Calculated properties

## MgZn2CdTe2Se2 [#6]
HSE06 hybrid DFT results
calculated electronic band gap: 1.48 eV

## GeO2 [Ima2], +1% uniaxial strain along [100]
DFT (PBEsol) results
volume per atom: 19.1 Å^3/atom
experiment: unstrained GeO2 (P42/mnm): volume 9.26 Å³/atom (diffraction)

## Sn2PbSi [#187]
HSE12s results
calculated electronic band gap: 0.00 eV

## Zn2HgTe3 [I212121]
mBEEF results
remark: doubtful: it includes the strain energy of another functional's geometry
ΔE_mix vs. P6422 ZnTe and P6422 HgTe: 13.88 meV/atom